First-principles data

With r2SCAN+D3(BJ), we obtain for trigonal InB5N5P (P3m1) an E_f of -0.2 eV/atom. Calculations on rhombohedral ReSSe (R3m) with PBE+D3(BJ) (remark: without LO-TO splitting) yield a highest phonon wavenumber at q = 0 (without LO–TO splitting) of 365 1/cm. Calculations on trigonal HfTiSSe3 (P3m1) with PBE+D3(BJ) yield an E_f of -1.3 eV/atom. Calculations on a sheet of Cd3ZnI8 with RPBE yield an ionization potential of 6.0 eV. Calculations on orthorhombic LiFeF3 (Cmc2_1) (+2.4% biaxial strain in the (001) plane, other dimensions held) with LDA yield a largest local magnetic moment (spin contribution) of 3.560 μB and an average in-plane stress (tensile positive) of 4.373 GPa. Calculations on In7P5As2 (R3m) with PBEsol yield an E_f of -0.2 eV/atom. With HSE06, we obtain for monoclinic cuprous chromite (C2/m) a largest local magnetic moment (spin contribution) of 2.872 μB. In the lab, CuCrO2 (R-3m) shows an ordered moment of 2.8 μB (single crystal, for Cr, 5 K, neutron diffraction). With PBE, we obtain for hexagonal MnPtGa (P6_3/mmc) (-1.6% biaxial strain in the (0001) plane) a N(E) within ~0.2 eV of EF of 0.527 states/eV per atom, a DOS spin polarization near EF of -36.92 % and a largest local magnetic moment (spin contribution) of 3.166 μB. Calculations on Bi3As5 (R3m) (at 3 GPa) with PBEsol yield a volume change of -5.272 %. Calculations on monoclinic Al4SbPAs2 (Pm) (-3% biaxial strain in the (001) plane, other dimensions held) with PBE yield a computed Eg of 0.4 eV. Calculations on monoclinic KCuH2O2 (C2) (at 10 GPa) with PW91 yield a me* of 0.70 m₀. Calculations on zinc oxide (on the lattice of MgO) with HSE06+D3(BJ)-ATM yield a computed Eg (direct) of 2.580 eV. As measured, unstrained ZnO (wurtzite, P63mc) has a band gap of 3.37 eV.